DFT results

WMgSr2O6 (I4/m, tetragonal), uniaxial [001] strain of +0.8%
functional: PET-OMat-S (machine-learned potential)
volume: 12.9 Å³/atom

GaInSe3, two-dimensional structure, uniaxial strain εyy = -1%, y in-plane and ⊥ shortest lattice vector
functional: LDA
remark: doubtful
electron affinity: 6.06 eV

RhO2, two-dimensional structure, -2% equibiaxial in-plane strain
functional: GGA-PBEsol
work function: 6.89 eV

InGa2AlO6 (R3)
functional: LDA
computed band gap: 2.88 eV

Re2MoO9 (P4/mmm), -3% uniaxial strain along [110], other dimensions held
functional: GGA-PBE
mean distance to the nearest neighbour: 1.874 Å
shortest distance from Re to its first shell of neighbours: 1.871 Å
longest distance from Re to its first shell of neighbours: 1.904 Å

NbTiCrN3 (P3m1, trigonal), -3% biaxial strain parallel to (0001)
functional: WC
density of states within about 0.2 eV of the Fermi level: 0.451 states/eV per atom
spin polarisation near the Fermi level: 6.34 %
largest spin moment on one atom: 2.061 μB

HfSSe (P2/m, monoclinic), -3% biaxial strain parallel to (100)
functional: PBE+D3(BJ)
longest distance from Se to its first shell of neighbours: 2.639 Å
strain normal to the (100) plane: 1.026 %

AuRbSe (Cmcm, orthorhombic)
functional: GGA-PBE
hole mass (harmonic mean over directions): 0.863 m_e

GaYN2 (P3m1, trigonal), +2.4% biaxial strain parallel to (0001)
functional: PET-OMat-S (machine-learned potential)
volume: 15.4 Å³/atom

CaCu5-type LaCo5 (P6/mmm)
functional: GGA-PBEsol
volume: 13.8 Å³/atom
lab value: volume 14.96 Å³/atom (diffraction)

InKNa2F6 (Fm-3m, cubic)
functional: PET-MAD-S 1.6 (machine-learned potential)
lowest optical phonon at the zone centre (negative if imaginary): -133.9 cm⁻¹

cubic TiBaO3
functional: rigid-ion Morse (force field)
remark: doubtful
energy relative to the P4mm structure: -0.01 meV/atom

C49 HfSi2
functional: GGA-PBE
volume: 16.4 Å³/atom
lab value: volume 16.23 Å³/atom (diffraction)

TaSi4C5 (P3m1, trigonal)
functional: PET-OMat-S (machine-learned potential)
volume: 11.2 Å³/atom

SiO2 (I4_1/amd, tetragonal)
functional: PBE+D3(BJ)
remark: doubtful: it includes the strain energy of another functional's geometry
energy relative to the P3221 structure: 49.61 meV/atom

RuTaO4 (P2_1/c, monoclinic), uniaxial [001] strain of +1.2%
functional: GGA-PBEsol
largest spin moment on one atom: 0.443 μB
energy relative to the unstrained cell: 1.145 meV/atom
uniaxial stress, positive in tension: 3.210 GPa

MgCd2Se3 (P21), -0.5% uniaxial strain along [010]
functional: vdW-DF
mean electron effective mass: 0.13 m_e

alpha-NaS
functional: HSE06@PBE
computed smallest direct gap: 2.780 eV

Al4GaAs5 (Imm2, orthorhombic), +1% [001] uniaxial strain, lateral dimensions fixed
functional: LDA
mean distance to the nearest neighbour: 2.448 Å
shortest distance from Al to its first shell of neighbours: 2.451 Å
longest distance from Al to its first shell of neighbours: 2.452 Å

Ga3ScO6 (Cm, monoclinic), +3% equibiaxial strain in (001), other strain components zero
functional: GFN1-xTB (tight binding)
energy relative to the unstrained cell: 15.68 meV/atom
mean in-plane stress, positive in tension: 7.316 GPa

Si-I
functional: PBE0
computed band gap: 1.76 eV
lab value: band gap 1.12 eV (adamantine, 300 K)

SiGe (C2/m)
functional: GFN1-xTB (tight binding)
volume: 23.1 Å³/atom

La4PbSrO8 (Amm2, orthorhombic)
functional: r²SCAN
computed band gap: 3.40 eV

SnGe2Se3 (P3m1, trigonal)
functional: PET-MAD-S 1.6 (machine-learned potential)
remark: doubtful: it relaxed to a cell whose proportions differ from the given one's by over 8%
shear modulus (Hill average): 18.15 GPa
Young's modulus (Hill average): 44.76 GPa
elastic constant C11: 73.77 GPa
elastic constant C12: 19.40 GPa
elastic constant C13: 23.50 GPa
elastic constant C33: 22.35 GPa

Ag5PdSn2 (Pmm2)
functional: SevenNet-l3i5 (machine-learned potential)
volume: 18.9 Å³/atom

TaBiSn2O6 (Pmm2, orthorhombic)
functional: TPSS
remark: doubtful
hole mass (harmonic mean over directions): 0.744 m_e

hexagonal NiMg2 (P6_222, hexagonal), +0.5% biaxial strain parallel to (11-20)
functional: GGA-PBEsol
strain normal to the (11-20) plane: -0.323 %

Fe4RhCo3 (P4/mmm)
functional: revPBE
net magnetic moment: 2.19 μB/atom

CdMnTe2 (R3m, rhombohedral), opposite spins on successive (10-11) layers
functional: PBEsol0
computed band gap: 2.92 eV
lab value: CdMnTe2 (alloy, F-43m): band gap 2.2 eV (293 K, optical absorption edge)

NiMnP (P-62m, hexagonal), -3.6% biaxial strain parallel to (0001)
functional: GGA-PBE
density of states within about 0.2 eV of the Fermi level: 0.727 states/eV per atom
spin polarisation near the Fermi level: -12.56 %
largest spin moment on one atom: 1.835 μB

Al4PSb3 (Pmm2)
functional: GW (G0W0@PBE)
computed band gap: 1.20 eV

Mg3Sr (P6_3/mmc, hexagonal), +0.75% biaxial strain parallel to (0001)
functional: r²SCAN
lattice constant a: 7.304 Å
lattice constant c: 5.267 Å
density: 2.191 g/cm³
mean distance to the nearest neighbour: 3.283 Å
shortest distance from Mg to its first shell of neighbours: 3.195 Å
longest distance from Mg to its first shell of neighbours: 4.109 Å